Simulation summary

With r2SCAN+rVV10, we obtain for tetragonal LiZnSbS<sub>4</sub> in I-4, #82 a net magnetic moment of 0.00 μB/atom.
With r2SCAN+rVV10, we obtain for full-Heusler YPd<sub>2</sub>Bi(110) surface a work function of 3.81 eV.
Calculations on LuPt2Si2 in I4/mmm with r2SCAN+rVV10 yield a volume of 16.6 Å³/atom. Measurements on LuPt2Si2 (I4/mmm) find a volume of 16.67 Å³/atom (diffraction).
With r2SCAN+rVV10, against HSE06's band edges, we obtain for Te<sub>I</sub> in trigonal ThSnI<sub>6</sub> in P-31c, #163 a dopant's acceptor level above the valence-band top of 0.71 eV and a defect's deepest level, from the nearer band edge of 0.71 eV.
With r2SCAN+rVV10, we obtain for monoclinic AgAl<sub>5</sub>S<sub>8</sub> in C2, #5 a net magnetic moment of 0.00 μB/atom.
With r2SCAN+rVV10, we obtain for monoclinic Na<sub>3</sub>BS<sub>3</sub> in C2/c, #15 a volume of 20.0 Å³/atom. In the lab, it shows a volume of 20.90 Å³/atom (diffraction).
With r2SCAN+rVV10, we obtain for tetragonal Lu<sub>2</sub>NI<sub>2</sub>F in P-4m2, #115 a density of 7.73 g/cm³, an energy above competing phases of 121 meV/atom and a cohesive energy of 5.23 eV/atom.
Calculations on tetragonal Tl<sub>2</sub>ZnF<sub>4</sub> in I4/mmm, #139 with r²SCAN yield a volume of 16.8 Å³/atom.
Calculations on orthorhombic EuScF<sub>5</sub> in Immm, #71 with r²SCAN (remark: the magnetic order is undecided) yield a net magnetic moment of 1.00 μB/atom.
With PBE0, we obtain for trigonal RbAl(HPO<sub>3</sub>)<sub>2</sub> in P-3m1, #164 a band gap by PBE0 of 6.98 eV.
Calculations on the (101) surface of CsNO2 in P21/c with r2SCAN+rVV10 yield a surface energy of 0.26 J/m2.
With HSE06, we obtain for MgCN2 in R-3m a calculated band gap of 5.08 eV.